Bi3SbTe2 (C2/c) was studied in DFT (r2SCAN) (remark: doubtful: it relaxed to a cell whose proportions differ from the given one's by over 8%; without LO-TO splitting), where its ω_max(Γ) equals 118 cm⁻¹. Within mBEEF, a sheet of SnB2O3F2 (P31m) (2 layers) (remark: doubtful) is found to have a WF of 11.07 eV. Within DFT-PBEsol, the (100) surface of Sc5In2Al (I4/mmm) (11.1 Å film) is found to have a near-Fermi-level density of states (DOS, window half-width ≈ 0.2 eV) of 1.504 states/eV per atom. Within r2SCAN+rVV10+SOC, substitutional Cl on the S site (Cl_S) (site 2 of 3) in W2S3Se (#1) (substitution level 1/18) (remark: doubtful: it includes the strain energy of another functional's geometry) is found to have a ΔE_sub of 1.55 eV. Within HSE03, the (11-20) surface of CrRh3 (P-6m2) (4.0 Å film) (remark: doubtful: it includes the strain energy of another functional's geometry) is found to have a specific surface energy of 2.50 J m⁻². Within DFT-PBEsol, K2Al2SeSTe2 (C2) is found to have an atomic volume of 31.1 A^3/atom. Within r2SCAN+rVV10, the (010) surface of CaPb2Te3 (Immm) (16.0 Å film) is found to have an electron affinity χ of 3.32 eV. An atomically thin sheet of Nb3TeI7 (#156) (2L) was studied in rev-vdW-DF2 (remark: doubtful), where its IP equals 4.32 eV. CoIr2Mo (#38) was studied in DFT-PBEsol, where its unit-cell parameter a equals 4.255 angstrom, its b lattice parameter equals 5.407 angstrom and its c-axis lattice parameter equals 9.276 angstrom. Sn2Pb3Se5(11-20) (#166) (8.5 Å thin film) was studied in HSE12, where its calculated energy band gap equals 1.53 eV. Ag5Au4(110) (#139) (6.1 Å thin film) was studied in TASK (remark: doubtful: the k-mesh, or the interpolation on it, may be too coarse), where its near-Fermi-level density of states (DOS, window half-width ≈ 0.2 eV) equals 0.295 states/eV per atom. The (001) surface of ErVO4 (I41/a) (8.3 Å film) was studied in hybrid DFT (HSE06), where its net magnetic moment μ equals 0.50 Bohr magnetons per atom. A neutral vacant O site (Va_O) (3-fold site) in grattarolaite (Fe3PO7) (33 atoms/cell) was studied in DFT-PBEsol (remark: not the ground state), where its total spin magnetic moment of the cell equals 43 μB and its maximum site-projected spin moment equals 4.002 μB. Substitutional Ru on the Ga site (Ru_Ga) in 3R-copper(I) gallium oxide (x_Ru = 25%) was studied in mBJ (remark: doubtful: the run may have ended in a false, metastable or unconverged electronic or spin state), where its maximum site-projected spin moment equals 0.569 μB. A neutral vacant As site (Va_As) (site 4 of 8) in AlIn7As8 (#160) (48 atoms/cell) was studied in hybrid DFT (HSE06), where its calculated maximum bandgap in the neighbourhood of the Fermi energy equals 0.238 eV, its calculated gap between the highest occupied and lowest unoccupied levels equals 0.000 eV and its maximum site-projected spin moment equals 0.101 μB. Ruddlesden-Popper Fe2Sr3O6(101) (7.5 Å thin film) was studied in hybrid DFT (HSE06) (remark: not the ground state), where its maximum site-projected spin moment equals 3.986 μB. The (110) surface of V3Cr5 (P4/mmm) (10.1 Å film) was studied in hybrid DFT (HSE06) (remark: doubtful: it includes the strain energy of another functional's geometry), where its specific surface energy equals 3.51 J m⁻². Al2Ta5TiC4 (#156) was studied in DFT (r2SCAN), where its near-Fermi-level density of states (DOS, window half-width ≈ 0.4 eV) equals 0.271 states/eV per atom. A neutral vacant Mn site (Va_Mn) (site 3 of 4) in InMn7N2 (#123) (40 atoms/cell) was studied in PBEsol+DMFT, where its highest long-lived on-site d-electron moment in the paramagnetic (PM) phase equals 3.855 μB and its max. instantaneous d moment equals 3.952 μB. Within DFT (r2SCAN), B5SbAs4(11-20) (#160) (5.2 Å thin film) is found to have a nearest-neighbor distance averaged over all atoms of 2.061 angstrom, a film thickness (nucleus to nucleus) of 4.262 angstrom and a min. internuclear distance of 2.021 angstrom. Within HSE12s, TiLiRb2Cl6(10-10) (#164) (6.0 Å thin film) is found to have an electron affinity χ of 2.36 eV. Al6PtCoNb4 (#164) was studied in MACE-MPA-0 (machine-learned potential), where its bulk modulus equals 165 GPa. In experiments on undoped SrSnO3 (Pnma), the band gap is 4.1 eV. Substitutional Ge on the Sn site (Ge_Sn) in SrSnO3 (strontium tin oxide) (#74) (substitution level 1/6) was studied in hybrid DFT (HSE06), where its calculated maximum bandgap in the neighbourhood of the Fermi energy equals 3.336 eV and its calculated gap between the highest occupied and lowest unoccupied levels equals 3.336 eV. Within hybrid DFT (HSE06), the (100) surface of CsAlCl4 (Pnma) (11.6 Å film) is found to have an IP of 8.20 eV.